formula  symmetry  case  functional  volume [Å3/atom]  measured
fluorite-type barium fluoride  -  (111) plane strained biaxially by -3%  r2SCAN+rVV10  19  unstrained BaF2 (Fm-3m): volume = 19.86 Å³/atom (diffraction)
NaCl-type barium selenide  -  uniaxially strained by -1.5% along [110]  GGA-PBEsol  35  unstrained BaSe (Fm-3m): volume = 35.94 Å³/atom (diffraction)
ε-dititanium nitride  -  -  GGA-PBEsol  12  volume = 12.37 Å³/atom (diffraction)
calcium magnesium tungstate  Fm-3m  -  r²SCAN  12  Ca2MgWO6 (P21/c): volume = 11.60 Å³/atom (293 K, diffraction)
WMoGe  R3m  -  GGA-PBEsol  16  -
Na3OCl  Pm-3m  -  optB86b-vdW  18  volume = 18.18 Å³/atom (diffraction)
Ge2Si  Fm-3m  -  r²SCAN  19  -
Ge3Si  P-4m2  -  GFN1-xTB (tight binding)  24  -
anti-CdI2-type tantalum hemicarbide  -  -  SevenNet-0 (machine-learned potential)  14  volume = 13.77 Å³/atom (293 K, diffraction)
HfMoN2  P-6m2  -  GGA-PBE  11  -
YScIn2N4  I-4m2  -  GGA-PBEsol  13  -
Nowotny–Juza lithium zinc phosphide  -  uniaxially strained by -0.75% along [111]  PET-OMAD-S (machine-learned potential)  15  unstrained LiZnP (F-43m): volume = 16.08 Å³/atom (diffraction)
graphite (carbon)  P63/mmc  uniaxially strained by -3% along [11-20]  rev-vdW-DF2  8  unstrained C (P63/mmc): volume = 8.82 Å³/atom (diffraction)
CsCl-type ScAu  -  -  SCAN  19  volume = 19.14 Å³/atom (diffraction)
ordered K0.75Na1.25S  P-43m  -  DFT-LDA  25  -
Lu  P63/mmc  at 8 GPa  GGA-PBEsol  24  Lu (P63/mmc) at ambient pressure: volume = 29.69 Å³/atom (diffraction)